crystal	symmetry	case	method	result	lab value
Mg1 O2 Zn1	#31	-	GGA-PBE	lattice parameter a 3.302 Å; lattice parameter b 5.673 Å; unit cell dimension c 5.243 Å; density ρ 4.115 g/cc; avg. NN distance r_NN 1.990 Å; distance from oxygen to the closest atom in its first coordination shell 1.985 Å	-
Co1 Li8 O6	#185	-	GGA-PBE	lattice parameter a 5.527 Å; unit cell dimension c 10.87 Å; density ρ 2.431 g/cc; avg. NN distance r_NN 1.914 Å	-
N5 Nb1 Ta4	#38	biaxially strained by -1% in the (001) plane	GGA-PBEsol	lattice parameter a 2.839 Å; lattice parameter b 2.896 Å; unit cell dimension c 25.49 Å; density ρ 14.05 g/cc; avg. NN distance r_NN 2.198 Å; distance from niobium to the closest atom in its first coordination shell 2.205 Å	-
Ga5P2As2Sb	I-4m2	+1.2% biaxial strain in the (001) plane	GGA-PBEsol	lattice parameter a 4.056 Å; unit cell dimension c 27.92 Å; density ρ 4.933 g/cc; avg. NN distance r_NN 2.445 Å; distance from arsenic to the closest atom in its first coordination shell 2.461 Å; largest As–ligand distance in the first coordination shell 2.462 Å	-
Al3 C3 Ti1	#194	biaxially strained by +1% in the (0001) plane	GGA-PBE	lattice parameter a 3.343 Å; unit cell dimension c 16.25 Å; density ρ 3.481 g/cc; avg. NN distance r_NN 2.051 Å; distance from aluminum to the closest atom in its first coordination shell 1.930 Å; largest Al–ligand distance in the first coordination shell 2.048 Å	-
paraelectric strontium bismuth tantalate	#139	external pressure of 6 GPa	r²SCAN	lattice parameter a 3.883 Å; unit cell dimension c 24.00 Å; density ρ 9.281 g/cc; avg. NN distance r_NN 2.090 Å; distance from bismuth to the closest atom in its first coordination shell 2.285 Å; largest Bi–ligand distance in the first coordination shell 2.285 Å	SrBi2Ta2O9 (orthorhombic layered perovskite, Cmc21) at ambient pressure: density = 8.785 g/cm³ (theoretical density from lattice constants); SrBi2Ta2O9 (I4/mmm) at ambient pressure: a = 3.927, c = 25.142 Å (diffraction)
lithium disilicate	#37	biaxially strained by +3% in the (001) plane	GGA-PBEsol	lattice parameter a 6.008 Å; lattice parameter b 15.13 Å; unit cell dimension c 4.709 Å; density ρ 2.328 g/cc; avg. NN distance r_NN 1.702 Å; distance from silicon to the closest atom in its first coordination shell 1.603 Å	Li2Si2O5 (orthorhombic, Ccc2): a = 5.807, b = 14.582, c = 4.773 Å (diffraction, on the paper's own axes); unstrained Li2Si2O5 (orthorhombic, Ccc2): density = 2.454 g/cm³
rhombohedral lanthanum ferrite	#167	-	GGA-PBEsol	lattice parameter a 5.551 Å; unit cell dimension c 13.27 Å; density ρ 6.833 g/cc; avg. NN distance r_NN 2.065 Å; distance from lanthanum to the closest atom in its first coordination shell 2.379 Å; largest La–ligand distance in the first coordination shell 2.379 Å	LaFeO3 (orthorhombic, Pnma): density = 6.63 g/cm³